Calculated properties

Q: What does LDA (VWN) give for Ti2HfC3 (I4/mmm)?
A: The density of states N(E) averaged over approximately E_F ± 0.2 eV is 0.143 states/eV per atom.

Q: What does vdW-DF-cx give for TaNbW2 (P4/mmm)?
A: The density of states N(E) averaged over approximately E_F ± 0.2 eV is 0.639 states/eV per atom and the mean magnitude of the group velocity on the Fermi surface is 7.127 10⁵ m/s.

Task: estimate the rVV10 result for Ba2N (R-3m) (+3% biaxial strain in the (0001) plane).
Answer: density of states N(E) averaged over approximately E_F ± 0.2 eV 0.619 states/eV per atom and mean magnitude of the group velocity on the Fermi surface 2.787 10⁵ m/s

Q: What does r2SCAN give for tungsten?
A: The density of states N(E) averaged over approximately E_F ± 0.2 eV is 0.391 states/eV per atom, the mean magnitude of the group velocity on the Fermi surface is 8.580 10⁵ m/s, the direction-averaged Drude plasma frequency is 7.449 eV and the direction-averaged ρλ is 9.009 10⁻¹⁶ Ω m².
As measured, it has a plasma energy of 6.41 eV (Drude fit by eye to infrared optical constants). As measured, W (Im-3m) has a product of resistivity and mean free path of 10.1 10⁻¹⁶ Ω m² (film, by Fuchs' model, Fuchs-Sondheimer fit of resistivity against thickness).

Q: What does revPBE give for TaNbMo (I4mm)?
A: The density of states N(E) averaged over approximately E_F ± 0.2 eV is 0.875 states/eV per atom and the mean magnitude of the group velocity on the Fermi surface is 5.316 10⁵ m/s.

Q: What does PBEsol give for B1 zirconium carbide?
A: The density of states N(E) averaged over approximately E_F ± 0.2 eV is 0.153 states/eV per atom, the mean magnitude of the group velocity on the Fermi surface is 5.631 10⁵ m/s, the G_Hill is 171.6 GPa, the E_VRH is 414.6 GPa, the C11 is 499.6 GPa and the C12 is 105.2 GPa.
Experimentally, it has a shear modulus of 172 GPa (single crystal, 298 K), a Young's modulus of 400 GPa (ceramic, typical value), a C11 of 470 GPa (rock salt (B1)) and a C12 of 98.7 GPa (single crystal, 298 K, carbon-deficient, ZrC0.89 to ZrC0.94).

Q: What does PW91 give for AlB2-type YB2 (P6/mmm) (+1% uniaxial strain along [11-20])?
A: The density of states N(E) averaged over approximately E_F ± 0.2 eV is 0.318 states/eV per atom and the mean magnitude of the group velocity on the Fermi surface is 6.030 10⁵ m/s.

Task: estimate the PBEsol result for Pd2AuSbSn (P3m1).
Answer: density of states N(E) averaged over approximately E_F ± 0.2 eV 0.391 states/eV per atom, C11 153.8 GPa, C12 124.2 GPa, C13 98.23 GPa, C33 183.6 GPa and C44 1.58 GPa

Task: estimate the LDA result for D022 NbGa3 (+1.5% biaxial strain in the (001) plane, other dimensions held).
Answer: density of states N(E) averaged over approximately E_F ± 0.2 eV 0.161 states/eV per atom, mean magnitude of the group velocity on the Fermi surface 3.418 10⁵ m/s, strain energy per atom 7.961 meV atom⁻¹ and avg. in-plane stress (+ = tension) 5.451 GPa

Q: What does PBE give for Rh (Fm-3m)?
A: The density of states N(E) averaged over approximately E_F ± 0.2 eV is 1.360 states/eV per atom, the mean magnitude of the group velocity on the Fermi surface is 5.873 10⁵ m/s, the G_Hill is 152.8 GPa, the E_VRH is 382.9 GPa, the C11 is 412.7 GPa and the C12 is 181.0 GPa.
As measured, it has a shear modulus of 147.1 GPa (fcc), a Young's modulus of 386.4 GPa (298 K), a C11 of 413 GPa (fcc, 300 K) and a C12 of 194 GPa (single crystal).

Task: estimate the PBE result for blue gold (AuIn2).
Answer: density of states N(E) averaged over approximately E_F ± 0.2 eV 0.348 states/eV per atom and mean magnitude of the group velocity on the Fermi surface 11.69 10⁵ m/s

Q: What does LDA+SOC give for VRuSi (F-43m)?
A: The density of states N(E) averaged over approximately E_F ± 0.2 eV is 1.485 states/eV per atom and the mean magnitude of the group velocity on the Fermi surface is 2.275 10⁵ m/s.

Task: estimate the PBEsol result for TiAgAl (I4mm) (on the lattice of TiCuAl).
Answer: density of states N(E) averaged over approximately E_F ± 0.2 eV 0.524 states/eV per atom, mean magnitude of the group velocity on the Fermi surface 3.854 10⁵ m/s, direction-averaged Drude plasma frequency 4.168 eV, ab-plane unscreened plasma frequency 4.184 eV, ħω_p,c 4.133 eV and direction-averaged ρλ 12.69 10⁻¹⁶ Ω m²

Q: What does LDA give for Nb (Im-3m)?
A: The density of states N(E) averaged over approximately E_F ± 0.2 eV is 1.438 states/eV per atom, the mean magnitude of the group velocity on the Fermi surface is 5.859 10⁵ m/s, the direction-averaged Drude plasma frequency is 9.658 eV and the direction-averaged ρλ is 3.752 10⁻¹⁶ Ω m².
In the lab, it shows a plasma energy of 7.21 eV (from infrared Drude fit, optical) and a product of resistivity and mean free path of 3.7 10⁻¹⁶ Ω m² (the empirical constant of Goodman and Kuhn).

Task: estimate the PBE result for InAuPdSn (P3m1).
Answer: density of states N(E) averaged over approximately E_F ± 0.2 eV 0.531 states/eV per atom and mean magnitude of the group velocity on the Fermi surface 7.666 10⁵ m/s

Task: estimate the PBEsol result for Ti3Ni2 (P-3m1) (on the lattice of Al3Ni2).
Answer: density of states N(E) averaged over approximately E_F ± 0.2 eV 1.470 states/eV per atom, spin polarisation near the Fermi level -0.72 %, maximum local spin moment 0.304 Bohr magnetons, direction-averaged Drude plasma frequency 3.893 eV, ab-plane unscreened plasma frequency 3.569 eV and ħω_p,c 4.472 eV

Q: What does PW91 give for NaTl-type lithium aluminide (+3% uniaxial strain along [111])?
A: The density of states N(E) averaged over approximately E_F ± 0.2 eV is 0.174 states/eV per atom, the mean magnitude of the group velocity on the Fermi surface is 5.775 10⁵ m/s, the direction-averaged Drude plasma frequency is 3.067 eV, the ħω_p,c is 3.538 eV, the direction-averaged ρλ is 34.95 10⁻¹⁶ Ω m² and the in-plane ρλ product is 43.38 10⁻¹⁶ Ω m².

Q: What does PBEsol give for C15 Pt2La (Fd-3m)?
A: The density of states N(E) averaged over approximately E_F ± 0.2 eV is 0.361 states/eV per atom.

Task: estimate the PBEsol result for AlB2-type NbB2 (P6/mmm) (+2% biaxial strain in the (11-20) plane, other dimensions held).
Answer: density of states N(E) averaged over approximately E_F ± 0.2 eV 0.361 states/eV per atom, mean magnitude of the group velocity on the Fermi surface 7.836 10⁵ m/s, direction-averaged Drude plasma frequency 8.236 eV, direction-averaged ρλ 6.217 10⁻¹⁶ Ω m², strain energy per atom 15.87 meV atom⁻¹ and avg. in-plane stress (+ = tension) 13.33 GPa

Q: What does r2SCAN give for molybdenum phosphide (P-6m2) (at 8 GPa)?
A: The density of states N(E) averaged over approximately E_F ± 0.2 eV is 0.355 states/eV per atom and the mean magnitude of the group velocity on the Fermi surface is 6.619 10⁵ m/s.

Q: What does LDA (VWN) give for C49 titanium disilicide (Cmcm)?
A: The density of states N(E) averaged over approximately E_F ± 0.2 eV is 0.265 states/eV per atom.

Q: What does revPBE give for aluminum (-0.5% uniaxial strain along [110])?
A: The density of states N(E) averaged over approximately E_F ± 0.2 eV is 0.382 states/eV per atom, the mean magnitude of the group velocity on the Fermi surface is 14.93 10⁵ m/s, the direction-averaged Drude plasma frequency is 12.42 eV, the direction-averaged ρλ is 5.051 10⁻¹⁶ Ω m², the strain energy per atom is 0.251 meV atom⁻¹ and the uniaxial normal stress (compression negative) is -0.773 GPa.
When unstrained Al (Fm-3m) is measured, the plasma energy is 12.5 eV (298 K, intraband Drude strength, optical) and the product of resistivity and mean free path is 7.6 10⁻¹⁶ Ω m² (single crystal, by Fuchs' model, residual resistivity against thickness).

Task: estimate the PBEsol result for Cr3Si-type Nb3Sb (-3.6% uniaxial strain along [001], other dimensions held) (remark: doubtful).
Answer: density of states N(E) averaged over approximately E_F ± 0.2 eV 0.463 states/eV per atom

Task: estimate the r2SCAN result for hcp rhenium (P63/mmc) (+1.2% biaxial strain in the (0001) plane).
Answer: density of states N(E) averaged over approximately E_F ± 0.2 eV 0.811 states/eV per atom, mean magnitude of the group velocity on the Fermi surface 4.832 10⁵ m/s, strain energy per atom 9.911 meV atom⁻¹ and avg. in-plane stress (+ = tension) 8.395 GPa